Simulation summary

rutile SnO2 [P42/mnm], at 4.5 GPa / GGA-PBE / volume: 12 Å³/atom; vs measured: SnO2 (P42/mnm) at ambient pressure: volume = 11.92 Å³/atom (diffraction)
ordered Hf₀.₂₅Ti₀.₇₅Si [Pm], (001) in-plane biaxial strain of +1% / SevenNet-0 (machine-learned potential) / volume: 16 Å³/atom
rocksalt BiSc [Fm-3m], ε_[111] = +1%, uniaxial / r2SCAN meta-GGA / density of states within about 0.2 eV of the Fermi level: 0.153 states/eV per atom / mean Fermi velocity: 6.285 10⁵ m/s / energy relative to the unstrained cell: 0.285 meV/atom / uniaxial stress, positive in tension: 0.637 GPa
ordered CdMnSe₀.₅Te₁.₅ [P3m1], ε_[1-100] = +1%, uniaxial / GGA-PBE / mean transverse strain: -0.361 %
ZrSiS [P4/nmm], (001) in-plane biaxial strain of -2.4% / HSE06 hybrid DFT (remark: doubtful: the step to a band edge, which was taken from another method's bands, may not hold here) / calculated band gap: 0.0 eV; vs measured: unstrained ZrSiS (tetragonal layered, P4/nmm): band gap = 0 eV (metallic, no gap)
PbVCSn [Pmm2], pressure: 10 GPa / GGA-PBE / density of states within about 0.2 eV of the Fermi level: 0.559 states/eV per atom
fcc Ir [Fm-3m] / BLYP / density of states within about 0.2 eV of the Fermi level: 1.043 states/eV per atom / mean Fermi velocity: 7.237 10⁵ m/s / shear modulus (Hill average): 182.8 GPa / Young's modulus (Hill average): 455.3 GPa / elastic constant C11: 498.2 GPa / elastic constant C12: 198.4 GPa; vs measured: shear modulus = 210 GPa (fcc), Young's modulus = 517 GPa (polycrystal, annealed), C11 = 600 GPa (single crystal, 294 K), C12 = 242 GPa (single crystal, 300 K)
FeReAs [P-62m] / r2SCAN meta-GGA (remark: doubtful) / volume: 13 Å³/atom
Ti₂N₂O [Cmc2₁], (010) in-plane biaxial strain of -1.5% / GGA-PBEsol / lattice constant a: 9.874 Å / lattice constant b: 6.103 Å / lattice constant c: 5.345 Å / density: 2.882 g/cm³ / mean distance to the nearest neighbour: 1.839 Å / shortest distance from O to its first shell of neighbours: 1.804 Å
CdPbPF [P4/nmm] / rVV10 (remark: without LO-TO splitting) / highest zone-center phonon frequency: 278 cm-1
MoTiSi₂ [P2₁/m], ε_[001] = -1.2%, uniaxial / MACE-MPA-0 (machine-learned potential) (remark: doubtful: it relaxed to a cell whose proportions differ from the given one's by over 8%) / energy relative to the unstrained cell: 0.875 meV/atom / uniaxial stress, positive in tension: -1.600 GPa
hexagonal BaI₂ / DFT-LDA / calculated band gap: 2.9 eV
TcN [P63/mmc] / r2SCAN meta-GGA / formation energy: 0.0 eV/atom
Cu₃NaO₂ [R-3m] / GGA-PBEsol (remark: without LO-TO splitting) / highest zone-center phonon frequency: 663 cm-1
Al4NP2As [R3m] / GGA-PBE / volume: 19 Å³/atom
Ga₂AsCl [Pmn2₁] / GGA-PBEsol / volume: 21 Å³/atom